DFT results

When CoNiSi (Pnma) is calculated with DFT-PBEsol, the lattice parameter a is 4.916 angstrom, the unit cell dimension b is 3.649 angstrom, the cell parameter along the c axis is 6.985 angstrom, the volumetric mass density is 7.724 g/cm³, the mean nearest-neighbour distance is 2.283 angstrom and the smallest interatomic separation is 2.278 angstrom. In experiments on CoNiSi (Pnma), a = 4.964 Å (powder, Guinier X-ray diffraction, on the paper's own axes).